Lattice constant c: calculated and measured

MnGa (R-3m): calculated: r²SCAN 7.971 Å; GGA-PBEsol 7.624 Å | experiment: 8.042 Å (single crystal, single-crystal X-ray diffraction)
CrSi2 (P6422): calculated: GGA-PBE 6.361 Å; GGA-PBEsol 6.316 Å; r²SCAN 6.315 Å | experiment: 6.351 Å (hexagonal); 6.35 Å (C40); 6.369 Å (hexagonal C40)
CaAs2O6 (P-31m): calculated: r²SCAN 5.106 Å; GGA-PBEsol 5.086 Å; GGA-PBE 5.156 Å | experiment: 5.082 Å (powder X-ray diffraction); 5.08 Å (PbSb2O6 type); 5.07 Å
NdPdSb2 (P4/nmm): calculated: GGA-PBEsol 9.797 Å | experiment: 9.703 Å (diffraction)
VMoO5 (P4/n): calculated: r²SCAN 4.25 Å; GGA-PBEsol 4.419 Å; optB88-vdW 4.318 Å | experiment: 4.265 Å (diffraction)
Dy3Ni7B2 (P63/mmc): calculated: GGA-PBE 14.27 Å | experiment: 14.331 Å (298 K); 14.315 Å (298 K)
HfCoSn (P-62c): calculated: r²SCAN 7.115 Å; GGA-PBE 7.146 Å; GGA-PBEsol 7.054 Å | experiment: 7.054 Å (single crystal, single-crystal X-ray diffraction)
Gd3WO6Cl3 (P63/m): calculated: PBE+U 5.34 Å | experiment: 5.267 Å (single crystal, single-crystal XRD)